Computed values

* Be4CsAs3 (space group R-3m, No. 166): r2SCAN+rVV10 V/N 18.5 Å^3/atom
* RuFeP (space group P-62m, No. 189): r²SCAN V/N 12.8 Å^3/atom
* IrS2 (space group Pnma, No. 62): r²SCAN V/N 16.8 Å^3/atom; vs expt.: volume 16.54 Å³/atom (diffraction)
* Y3GeN2 (space group P6_3/mmc, No. 194): r²SCAN V/N 17.6 Å^3/atom
* Y7AlW8O32 (space group Fmmm): r2SCAN+U V/N 12.7 Å^3/atom
* AgCu3Lu4 (space group Im-3m, No. 229): r²SCAN V/N 19.9 Å^3/atom
* RhNi7As7Se8S (space group P1, No. 1): OFR2 V/N 16.4 Å^3/atom
* CoPt2 (space group P63/mmc): r²SCAN V/N 14.2 Å^3/atom
* AlTaOs2 (space group Fm-3m, No. 225): r²SCAN V/N 14.8 Å^3/atom
* Fe5Co3 (space group Im-3m): r²SCAN V/N 11.4 Å^3/atom
* SnSi23O48 (space group C2/m, No. 12): r2SCAN0 V/N 7.8 Å^3/atom
* Ca4ReN4 (space group P-1): r²SCAN V/N 15.3 Å^3/atom
* Ti4C3F (space group P6_3/mmc, No. 194): r²SCAN V/N 10.8 Å^3/atom
* BiKTeS (space group P2_1/m, No. 11): r2SCAN+rVV10 V/N 31.2 Å^3/atom
* ScMg2CaSrLiN4 (space group P2_1/m, No. 11): r²SCAN V/N 13.8 Å^3/atom
* Sn7In2Te10 (space group P4/mmm, No. 123): r2SCAN+rVV10 V/N 31.8 Å^3/atom
* NiCo28 (space group I-43m, No. 217): r²SCAN V/N 10.9 Å^3/atom
* AuSc17Ga6O36 (space group P1): HSE V/N 11.4 Å^3/atom
* Zr24IrO47 (space group P1): GGA-PBEsol V/N 11.7 Å^3/atom
* Zn37Mn2PtTe40 (space group Pm): r2SCAN+rVV10 V/N 28.2 Å^3/atom
* Ta3SiB4 (space group Pmmm, No. 47): GGA-PBEsol V/N 10.5 Å^3/atom
* Mo2Sb2O11 (space group R32, No. 155): r2SCAN+rVV10 V/N 14.3 Å^3/atom
* marcasite-type NiN2: r²SCAN V/N 8.1 Å^3/atom
* Ta3HfSi2 (space group Cmmm, No. 65): r²SCAN V/N 16.5 Å^3/atom
* Al6CoNb14C7 (space group P6_3/m, No. 176): r²SCAN V/N 14.5 Å^3/atom
* CuHg2AlSe4 (space group I-4): HSE06+D3 V/N 24.2 Å^3/atom
* CdBa2As2 (space group Pnma, No. 62): r²SCAN V/N 33.4 Å^3/atom; vs expt.: CdBa2As2 (Cmc21): volume 32.18 Å³/atom (150 K, diffraction)
* CuFe3Mn4As4 (space group Pm, No. 6): r²SCAN V/N 14.7 Å^3/atom
* VO(NO3)3 (space group P21/c): r2SCAN+rVV10 V/N 12.3 Å^3/atom
* Al2Ga4MnTa (space group P4/mmm, No. 123): r²SCAN V/N 15.1 Å^3/atom
* CsNi8Cu12Te4 (space group P4/mmm): r2SCAN+rVV10 V/N 16.8 Å^3/atom
* Sn16HTe16 (space group I4mm), no spin: r²SCAN V/N 31.9 Å^3/atom